Calculated properties

r2SCAN with independent particles and HSE06's gap, where absorption reaches 1 per μm gives Th2Se5 in Pbcn, #60 (structure relaxed at the r²SCAN level) a theoretical optical gap of 1.42 eV.
G0W0 and the Bethe-Salpeter equation, for the lowest exciton, which may be dark or indirect predicts that orthorhombic I in Cmce, #64 (structure from r2SCAN with the rVV10 vdW correction) (remark: estimated for the indirect exciton, with the direct one at 1.89 eV) has a theoretical optical gap of 1.63 eV. Experimentally, it has a band gap of 1.3 eV.
r2SCAN+rVV10 with independent particles and HSE06's gap, where absorption reaches 1 per μm predicts that antifluorite K2Se (structure from r2SCAN with the rVV10 vdW correction) (remark: by direct transitions alone, 0.14 eV above the indirect gap) has a theoretical optical gap of 3.20 eV.
r2SCAN+rVV10 with independent particles and HSE06's gap, where absorption reaches 1 per μm gives KInS2 in C2/c (on the r2SCAN+rVV10 structure) a theoretical optical gap of 3.27 eV.
r2SCAN+rVV10 with independent particles and HSE06's gap, where absorption reaches 1 per μm gives NaSb in P21/c, #14 (structure from r2SCAN with the rVV10 vdW correction) (remark: by direct transitions alone, 0.24 eV above the indirect gap) a theoretical optical gap of 1.14 eV. Experimentally, it has a band gap of 0.82 eV.
r2SCAN with independent particles and HSE06's gap, where absorption reaches 1 per μm predicts that Ag5IO6 in R-3c, #167 (structure relaxed at the r²SCAN level) (remark: by direct transitions alone, 0.36 eV above the indirect gap) has a theoretical optical gap of 1.47 eV. In the lab, it shows a band gap of 1.4 eV (optical).
G0W0 and the Bethe-Salpeter equation, for the lowest exciton, which may be dark or indirect predicts that K3SmGa3B12S12I in P6322, #182 (structure relaxed at the r²SCAN level) (remark: 4f levels left out) has a theoretical optical gap of 3.86 eV. In the lab, it shows an optical gap of 2.35 eV (diffuse reflectance).
r2SCAN+rVV10 with independent particles and HSE06's gap, where absorption reaches 1 per μm gives RbSb in P212121, #19 (structure from r2SCAN with the rVV10 vdW correction) a theoretical optical gap of 1.15 eV. When it is measured, the band gap is 0.88 eV.
r2SCAN+rVV10 with independent particles and HSE06's gap, where absorption reaches 1 per μm predicts that P2Se5 in P21/c, #14 (structure from r2SCAN with the rVV10 vdW correction) has a theoretical optical gap of 2.10 eV.
r2SCAN with independent particles and HSE06's gap, where absorption reaches 1 per μm predicts that Ca12Al14O33 in I-4 (on the r2SCAN structure) has a theoretical optical gap of 5.54 eV. Experiment gives Ca12Al14O33 (C12A7, I-43d) a band gap of 7.0 eV.
r2SCAN+rVV10 with independent particles and HSE06's gap, where absorption reaches 1 per μm gives Rb3Ta2AsS11 in Cc, #9 (structure from r2SCAN with the rVV10 vdW correction) (remark: by direct transitions alone, 0.08 eV above the indirect gap) a theoretical optical gap of 2.85 eV. Experimentally, Rb3Ta2AsS11 (Cc) has an optical gap of 2.21 eV (powder, electronic absorption spectroscopy).
r2SCAN+rVV10 with independent particles and HSE06's gap, where absorption reaches 1 per μm predicts that CdMoTeO6 in P-421m, #113 (structure from r2SCAN with the rVV10 vdW correction) (remark: by direct transitions alone, 0.08 eV above the indirect gap) has a theoretical optical gap of 4.41 eV. Experimentally, it has a band gap of 3.59 eV (tetragonal).
G0W0 and the Wannier-Mott model, for the lowest exciton, which may be dark or indirect predicts that paraelectric SbSI (structure from r2SCAN with the rVV10 vdW correction) (remark: estimated for the indirect exciton, with the direct one at 2.51 eV, and with the binding by the Wannier–Mott model) has a theoretical optical gap of 2.42 eV. In experiments on it, the band gap is 1.89 eV (paraelectric orthorhombic Pnma, single crystal, 300 K, optical absorption spectroscopy).
r2SCAN with independent particles and HSE06's gap, where absorption reaches 1 per μm predicts that zircon-type ZrSiO4 (structure relaxed at the r²SCAN level) (remark: by direct transitions alone, 0.32 eV above the indirect gap) has a theoretical optical gap of 6.77 eV. Experiment gives it a band gap of 7.1 eV (estimate from synchrotron-excited luminescence spectra).
G0W0 and the Wannier-Mott model, for the lowest exciton, which may be dark or indirect gives CsTmZnTe3 in Cmcm, #63 (structure from r2SCAN with the rVV10 vdW correction) (remark: with the binding by the Wannier–Mott model; 4f levels left out) a theoretical optical gap of 2.66 eV.
G0W0 and the Bethe-Salpeter equation, for the lowest exciton, which may be dark or indirect predicts that KPb2Cl5 in P21/c (on the r2SCAN+rVV10 structure) (remark: it relaxed far from the starting structure; estimated for the indirect exciton, with the direct one at 5.08 eV) has a theoretical optical gap of 4.94 eV. When it is measured, the band gap is 4.79 eV (monoclinic).